When the etch step NF3(g) → F (on 1 Pt) + NF2 (on 1 Pt) (NF3 breaking its N-F bond) on bare Pt(111) (1.07 nm² cell) is calculated with r²SCAN+rVV10 (remark: not checked against measurements; its electronic state is in doubt), the ΔE_ads before reaction (negative if bound) is -0.34 eV and the reaction energy from the separated reactants to the product is -1.60 eV.
We ran harmonic transition-state theory on r²SCAN+rVV10//rev-vdW-DF2 on the reaction MoCp2Cl2* → Mo(cyclo[CCHCHCHCH])CpCl2* + H* on Mo(110) (remark: the same calculation in rev-vdW-DF2 missed its lab check on barriers; it probably has a faster way to split; no saddle, as the path falls straight to the products; further bonds break past the saddle) and found that its log10 of the forward rate constant in s⁻¹ at 200 °C is 13.0, its log10 of the forward rate constant in s⁻¹ at 300 °C is 13.1, its log10 of the forward rate constant in s⁻¹ at 400 °C is 13.0, its log10 of the reverse rate constant in s⁻¹ at 300 °C, per site at unit coverages is -22.7 and its reactive sticking coefficient at 300 °C (log10) is 0.0.
We ran r2SCAN meta-GGA on an O atom (bonded to 2 In and 1 Zn at 2.04 to 2.11 Å) in amorphous InZnO_x (In/Zn = 1/1) (defect-free, quenched sample 3) (remark: such values missed their lab check; a learned potential made the glass) and found that its ¹⁷O quadrupole coupling constant (C_Q) is 3.65 MHz and its asymmetry parameter η of the electric field gradient tensor is 0.72.
We ran scalar-relativistic r²SCAN on a free pair of neutral palladium and barium atoms (lowest electronic state found, positive if the Ba end is positive) and found that its dipole moment function μ(R) at R = 1.4 Å is 5.91 D, its dipole moment function μ(R) at R = 1.5 Å is 5.94 D, its dipole moment function μ(R) at R = 1.6 Å is 5.87 D, its dipole moment function μ(R) at R = 1.8 Å is 5.66 D, its dipole moment function μ(R) at R = 2 Å is 5.60 D and its dipole moment function μ(R) at R = 2.2 Å is 5.69 D.
When polar orthorhombic HfO2 whose cation sites are 6.25% La and 6.25% Gd, with 3.12% of the O sites vacant to compensate (stress-free, one quasi-random Hf28La2Gd2O62 cell, uniform polarization reversal with oxygen crossing the cation planes, through Pbcm) is calculated with DFT (PBEsol) (remark: the same calculation in r2SCAN+rVV10 missed its lab check; real films switch at far lower fields), the forward-switching intrinsic E_c, from the steepest gradient of the energy–polarization path is 26.4 MV/cm and the backward intrinsic coercive field (maximum-slope estimate from the switching path) is 17.2 MV/cm.
When H2S adsorbed on bare WC(0001), ending in W (coverage 1.14 per nm², reacted: split into S (on W) and 2 × H (on W), 2 S-H bonds opened) is calculated with vdW-DF2 (remark: the same calculation in r2SCAN+rVV10 missed its lab check; other products may be lower), the E_ads for reactive adsorption from the gas phase (negative if exothermic) is -4.31 eV.
We ran r2SCAN meta-GGA on P21/c Hf0.5Zr0.5O2 (clamped to the polar phase's (101) plane at -2% biaxial strain, in its own lowest orientation, one quasi-random Hf16Zr16O64 cell) (remark: not checked against measurements; the monoclinic phase is strongly distorted) and found that its mean static relative permittivity at constant strain is 31.3, its static permittivity normal to the film (at fixed strain, with its long axis at about 45° to the film's normal, its twofold axis in the film's plane and the normal within its acute angle) is 23.6, its direction-averaged optical permittivity is 4.69, its minimum principal value of the static relative permittivity tensor at fixed strain is 16.8, its intermediate principal static dielectric constant at constant strain is 25.0 and its largest principal low-frequency dielectric constant, clamped (fixed strain) is 52.2.
We ran RPBE//rev-vdW-DF2 on atomic hydrogen bound to Rh(111) in the presence of 2.5 preadsorbed acac ligands per nm² (1.57 nm² cell, acac: acetylacetonate) (remark: the same calculation in rev-vdW-DF2 missed its lab check on clean surfaces) and found that its ΔE_form, H2(g) reference is -0.32 eV.
When the reaction O-H* + Hf(MeCp)2Me(OMe) → O-Hf(MeCp)2(OMe)* + CH4 (Hf(MeCp)2Me(OMe) = methoxo(methyl)bis(methylcyclopentadienyl)hafnium) at a full inhibitor layer of trimethoxy(propyl)silane (bound by Si(nPr)(OMe)3 + H* → SiC5H13O2* + CH4O; 2.8 per nm²) on amorphous SiO2 surface bearing 4.1 OH groups per nm² (1.45 nm² cell, gas at 10 Pa) is calculated with transition-state theory on ωB97M-V//r²SCAN+rVV10 (remark: not checked against measurements; a structure isn't fully relaxed; from a constrained structure, not a true saddle; one patch of a glass that a learned potential made; the final products' energy is unknown; the slab has a lower form; with estimated vibrations), the log₁₀ of the net reaction rate per surface site (s⁻¹) at 150 °C, side reactions ignored is -40.6, the log₁₀ of the net reaction rate per surface site (s⁻¹) at 250 °C, side reactions ignored is -33.6 and the log₁₀ of the net reaction rate per surface site (s⁻¹) at 350 °C, side reactions ignored is -28.8.
When the reaction [C2H3O2]* + Mo(CO)6 → [C2H3O2]Mo(CO)5* + CO at a full inhibitor layer of acetic acid (bound by AcOH + OH* → C2H3O2* + H2O; 5.4 per nm²), less one molecule per cell, on amorphous Al2O3 surface bearing 7.2 OH groups per nm² (1.11 nm² cell) is calculated with r²SCAN+rVV10 (remark: one patch of a glass that a learned potential made; the reference layer relaxed to a lower form; the slab has a lower form), the Mo–O distance between the reacting atoms in the transition state is 2.61 Å and the Mo–C distance between the reacting atoms in the transition state is 2.70 Å.
When the reaction Hf-O + HBr → Hf-Br + H-O of one molecule with one Hf-O bond in non-crystalline HfO2 (lowest found in a search over such bonds) is calculated with PBE0-D3(BJ) on r²SCAN+rVV10 geometries (remark: the same calculation in r2SCAN+rVV10 missed its lab check on reaction energies; a learned potential made the glass; the search is unsure in glasses with a metal), the ΔE_r with respect to the isolated gas molecule and the empty glass host (exothermic if < 0) is -0.51 eV.
When a Ti atom (bonded to 4 O, and to Ru of the surface) of intact adsorbed Ti(OMe)4 on RuAl(110) (clean surface) (coverage 1.00 per nm²) is calculated with RPBE ΔSCF on r²SCAN+rVV10 geometries (remark: not checked against measurements; less sure for a transition metal in a compound), the core-level Ti 2p3/2 binding-energy shift (relative to Ti bonded to 4 O in gaseous Ti(OMe)4, after adding the adsorbate-free surface's work function) is -2.67 eV.
When the reaction CH3NHCH2* → CH3NHCH* + H* on Ru(10-11) is calculated with optB88-vdW//rev-vdW-DF2 (remark: the same calculation in rev-vdW-DF2 missed its lab check), the forward barrier E_a,fwd, referenced to the adsorbed reactant is 0.39 eV.
When an O atom (neighbours Zn at 1.89 Å (which has 4 O), Zn at 1.99 Å (5 O), In at 2.15 Å (5 O), In at 2.39 Å (4 O); 3.57 Å from the defect) at an O vacancy (charge 0; the missing O was bonded to 2 In and 1 Ga; nearest metals In at 1.7 Å, In at 1.9 Å, Ga at 2.3 Å, In at 3.3 Å and In at 3.7 Å) in amorphous In-Ga-Zn oxide (In:Ga:Zn = 3:1:2) is calculated with HSE06 ΔSCF on r²SCAN geometries (remark: not checked against measurements; a learned potential made the glass; it may ionize in a larger cell), the O 1s chemical shift in binding energy, referenced to the average of all O sites in the defect-free film is -0.52 eV.
When a tantalum interstitial in 4H-silicon carbide (net spin 0 μB at charge +1 and 1 μB at charge 0) is calculated with r2SCAN meta-GGA (remark: this method missed its lab check), the (1+/0) charge transition level above the VBM is 1.96 eV and the (1+/0) charge transition level below the CBM is 0.64 eV.
When one F atom replacing one O atom in a-InGaZnO4 (at an O site originally bonded to Zn at 1.96 Å, In at 2.03 Å, In at 2.08 Å, Fermi level at the conduction band minimum, against ½F2 and ½O2) is calculated with HSE06 hybrid DFT (remark: a learned potential made the glass; not checked against measurements; one site in one model; the ion has left its site, so it's more like an interstitial near a neutral vacancy; includes a lasting rearrangement of the glass), the E_f (q = -1) is -0.67 eV.
We ran HSE06 on r²SCAN+rVV10 geometries on B1-phase GaN with Yb occupying 33.3% of cation sites (stress-free, one quasi-random Ga32Yb16N48 cell) (remark: this method missed its lab check; 4f levels left out) and found that its calculated energy band gap (counting any defect levels) is 2.77 eV.
We ran LAK on AlTi2N MAX phase (remark: not checked against measurements) and found that its ballistic conductance per unit area across the (0001) plane is 0.475 ×10¹⁵ S/m², its ballistic conductance per unit area across the (10-10) plane is 0.534 ×10¹⁵ S/m², its ballistic conductance per unit area across the (11-20) plane is 0.536 ×10¹⁵ S/m², its ballistic conductance per unit area across the (10-11) plane is 0.548 ×10¹⁵ S/m² and its orientation-averaged ballistic conductance per unit area is 0.551 ×10¹⁵ S/m².
We ran r2SCAN meta-GGA on an O atom (neighbours Ga at 1.81 Å (which has 4 O), Zn at 1.95 Å (4 O), In at 2.06 Å (4 O); 2.77 Å from the defect) at an O vacancy holding one H (charge 0; as H on metal; the missing O was bonded to 2 Ga and 1 Zn; nearest metals In at 1.9 Å, Zn at 2.2 Å, Ga at 2.7 Å, In at 3.0 Å and Ga at 3.1 Å) in amorphous oxide with a metal composition of In:Ga:Zn = 1:1:2 (remark: a learned potential made the glass; it may ionize in a larger cell; this form is never the stable one in HSE06) and found that its s-projected atomic spin population (PAW sphere) is 0.008 electrons and its p-electron spin moment of the atom within its PAW sphere is 0.069 electrons.
We ran PBE0-D3(BJ)//ωB97X-D3(BJ) on dissociative ionization of gas-phase SiClBr3 by electron impact to give SiClBr2⁺ + Br + 2e⁻ (remark: not checked against measurements) and found that its reaction threshold energy from thermochemistry at 0 K is 11.49 eV.
When strontium nickel arsenide (SrNi2As2) [#139] is calculated with r2SCAN meta-GGA, the lattice parameter along the a axis is 4.079 Å and the lattice parameter c is 10.951 Å. Measurements on it find a = 4.148, c = 10.231 Å (ThCr2Si2-type collapsed tetragonal, single crystal, 300 K, single-crystal XRD).
When the gas-phase reaction CH3CH2OH + Si(OCH3)(OSiH3)3 → Si(OH)(OSiH3)3 + CH3CH2OCH3 (second reactant: a molecular model of a methoxy group; surface modeled: silica) is calculated with ωB97M-V//ωB97X-D3(BJ) (remark: not checked against measurements), the enthalpic barrier at 298 K from infinitely separated reactants along the singlet reaction path is 268.0 kJ mol⁻¹.
When gaseous TaCl4(OPh) (name: tetrachloro(phenoxo)tantalum) is calculated with ωB97M-V//ωB97X-D3(BJ), the Ta-centred 5d character of the orbital holding the additional electron in the structurally relaxed anion is 68 %, the Cl-centred 3p character of the orbital holding the additional electron in the structurally relaxed anion is 24 %, the proportion of the additional electron's orbital in the relaxed negative ion not described by the free atoms' occupied shells is 7 % and the r_rms of the extra electron's orbital in the relaxed anion is 1.7 Å.
We ran PBEsol ΔSCF on r²SCAN geometries on an N atom (bonded to 5 Ti at 2.06 to 2.17 Å and 1 Ta at 2.81 Å; in the electrode's outer plane) in a stack of a-Ta2O5 between two TiN(001) contacts (5.2 extra O/nm²) (remark: atoms' shifts narrowly missed their lab check; one small model of the interface) and found that its Fermi-level-referenced N 1s binding energy (calibrated with one measured line) is 396.76 eV, its ΔE_B(N 1s) relative to the mean line inside the electrode is -0.72 eV, its initial-state N 1s binding-energy shift with respect to the average line position in the electrode interior is -0.60 eV and its final-state relaxation contribution to the N 1s binding-energy shift with respect to the average line inside the electrode is -0.12 eV.
We ran r²SCAN+rVV10//rev-vdW-DF2 on the H-transfer step from adsorbed CH3CC to the Ni(111) surface, CH3CC* → CH2CC* + H* (remark: the same calculation in rev-vdW-DF2 missed its lab check) and found that its forward barrier E_a,fwd, referenced to the adsorbed reactant is 0.79 eV.
When the reaction cyclo[CH(SiH2)CHCHCHCH]* → (Cp)* + SiH2* on Si-terminated TaSi2(10-12) is calculated with optB88-vdW//rev-vdW-DF2 (remark: not checked against measurements), the ΔE_rxn (species adsorbed separately) is 0.44 eV.
We ran r2SCAN meta-GGA on a boron dopant on a beryllium site in wurtzite beryllium oxide (charge -1, B relaxed off the site) and found that its off-center displacement of B is 0.79 Å.
We ran PBE0-D3(BJ)/SMD//B3LYP-D4 on the aqueous cleavage of the Si-N bond of Si(OPO(OH)2)(OH)2-NHSiH3 (a cluster model of nitride in phosphoric acid) by water (helped by H3PO4) (3 further explicit waters, etchant at 1 mol/L, associative path) (remark: this method missed its lab check; in ωB97M-V/SMD it lies below a neighboring minimum, so is no barrier from that side) and found that its ΔG(separated reactants → TS2) at 25 °C (H transfer) is -15.2 kJ mol⁻¹.
We ran r2SCAN meta-GGA on a freestanding NW (wire axis ∥ [10-10], D = 0.45 nm) of niobium disilicide [#180] (9 atoms per repeat, as Nb3Si6, 300 K, current along the wire) (remark: not checked against measurements; partly reconstructed from the ideal cut) and found that its ballistic conductance G_b is 1.91 G₀, its Sharvin conductance per unit cross section G_Sh/A is 0.937 ×10¹⁵ S/m², its ballistic G/A as a fraction of the bulk value is 2.72 and its electrical conductivity normalized to the bulk value for the same constant relaxation time is 4.69.
We ran r2SCAN meta-GGA on a tin dopant on an aluminum site in copper dialuminide [#140] (remark: not checked against measurements) and found that its relative formation energy of Sn (most stable site = 0) under extreme Cu-rich conditions, at which a native defect forms at no energy cost is 0.00 eV, its relative formation energy of Sn (most stable site = 0) under extreme Al-rich conditions, at which a native defect forms at no energy cost is 0.00 eV and its ΔE_f relative to the most stable Sn site (midpoint chemical potentials) is 0.00 eV.
When the gas-phase dissociation Cu(OAc)⁻ (rearranged) → Cu⁻ + OAc is calculated with ωB97M-V//ωB97X-D3(BJ) (remark: not checked against measurements), the ΔE of dissociation at 0 K is 3.50 eV.
We ran DD-r²SCAN on a tantalum interstitial in silicon-I (net spin 3 μB at charge +2 and 2 μB at charge +1) (remark: the spin is unsure; such barriers missed their lab check, and real ones can be far lower) and found that its Marcus barrier height for electron trapping at the defect with charge +2 is 2.25 eV, its classical hole capture barrier at charge +1 from the configuration coordinate diagram is 0.09 eV and its Marcus hole-capture barrier, q = +1 is 0.09 eV.